compound	symmetry	theory	computed electronic band gap [eV]	measured
In4Sn3O12	P-1, no. 2	DFT-HSE06	2.76	In4Sn3O12 (alloy, R-3): optical gap 3.8 eV (film, UV absorption edge)
MgNbRuAl	F-43m, no. 216	DFT-r2SCAN	0.51	-
wurtzite CdO	-	DFT-HSE06	1.11	CdO (Fm-3m): optical gap 2.2 eV
Ba3NbP4	Pnma, no. 62	DFT-HSE06	0.00	-